formula  space group  case  measured  method  remark  result
dhcp Al  P63/mmc  +2% biaxial strain in the (0001) plane  unstrained Al (fcc, Fm-3m): density 2.7 g/cm³  DFT (PBEsol)  -  lattice parameter along the a axis 2.893 Å; cell parameter along the c axis 9.188 Å; D_calc 2.690 g/cm^3; average distance from each atom to its closest neighbor 2.840 Å; shortest Al–X distance (X in the first shell) 2.840 Å; longest center-to-vertex distance in the Al coordination polyhedron 2.893 Å
CdPt3Se4  -  2D sheet, with the lattice vectors of Pt3GeSe4  -  optB88-vdW  doubtful  ionization potential 5.55 eV
SbF3 (Swarts reagent)  Fm-3m  -  SbF3 (Ama2): optical gap 4.3 eV (UV-vis-NIR absorption edge)  GW (G0W0@PBE)  -  calculated band gap Eg 4.79 eV
ZrSi2C3  I-4m2  -  -  DFT (PBEsol)  doubtful: the gap is so narrow that the bands may be inverted  harmonic mean of the directional hole effective masses 0.903 mₑ
ordered Sn0.25Ge0.75Se0.75Te0.25  Pm  -  -  rev-vdW-DF2  -  lattice parameter along the a axis 4.476 Å; b 4.035 Å; cell parameter along the c axis 11.34 Å; D_calc 5.683 g/cm^3; average distance from each atom to its closest neighbor 2.638 Å; lattice angle β of the conventional cell 90.45 degrees
argutite (germanium oxide)  -  -  optical gap 5.35 eV (rutile, direct-allowed transition)  HSE06@PBE  -  calculated band gap Eg 3.32 eV
ZrTi2TaVN5  Imm2  -4.5% uniaxial strain along [001]  -  SevenNet-0 (machine-learned potential)  -  energy relative to the unstrained structure 14.78 meV/atom; uniaxial stress (+ tensile, − compressive) -10.89 GPa
PtZr2Se6  -  2D sheet, with the lattice vectors of HfZr2Se6  -  DFT-LDA  -  average distance from each atom to its closest neighbor 2.559 Å; thickness between the outermost atoms 3.042 Å; avg. NN distance at the Pt site (6 neighbors) 2.528 Å
ordered Hf0.25Ti0.75O2  C222  4 GPa  -  DFT (PBEsol)  -  me* 0.63 mₑ
stishovite (silicon(IV) oxide)  P42/mnm  -  -  DFT-LDA  -  total energy with respect to the anatase phase -99.32 meV/atom
MoSeTe  -  sheet, +3% uniaxial strain along a shortest lattice vector  -  DFT (PBEsol)  doubtful  ionization potential 4.88 eV
Nb2TiVSe8  C2/m  +1.5% biaxial strain in the (001) plane  -  DFT (PBEsol)  -  net spin moment 0.18 μB per atom